Cs2P3Se6 (P21/c): calculated and measured properties

Volume. In the lab it is 31.51 Å³/atom (100 K, diffraction). Calculations give 31.82 Å³/atom with r²SCAN+rVV10.